| formula | space group | case | experimental value | theory | remark | atomic volume [Å³ per atom] |
|---|---|---|---|---|---|---|
| monoclinic K2BaSrI6 | C2/m | - | - | r2SCAN+rVV10+SOC | - | 45 |
| tetragonal cadmium monosulfide | P42/mnm | - | CdS (F-43m): volume = 24.81 Å³/atom (diffraction) | DFT (r2SCAN) | - | 27 |
| orthorhombic LaMn2SbAs | Cmcm | - | - | DFT (r2SCAN) | doubtful | 23 |
| SnSi7 | P3m1 | +3.6% biaxial strain in the (0001) plane | - | DFT-PBEsol | - | 23 |
| monoclinic YSc2In2N5 | Cm | - | - | MACE-MPA-0 (machine-learned potential) | - | 13 |
| rhombohedral YZnPO | R-3m | - | - | DFT (LDA) | - | 16 |
| tetragonal HfTiMoPd | P4mm | - | - | PET-OMat-S (machine-learned potential) | - | 17 |
| Al4P2AsSb | R3m | at 2 GPa | - | DFT (r2SCAN) | - | 23 |
| tetragonal In4AlP4As | I-4m2 | P = 1 GPa | - | r2SCAN+SOC | - | 25 |
| orthorhombic CdMg2Se2Te | Cmc21 | - | - | DFT-PBEsol | - | 29 |
| GaSF | R3m | at 2 GPa | - | CHGNet 0.3.0+D3(BJ) (machine-learned potential) | - | 19 |
| triclinic Zn2GeSiSb3As | P1 | - | - | r2SCANh | - | 26 |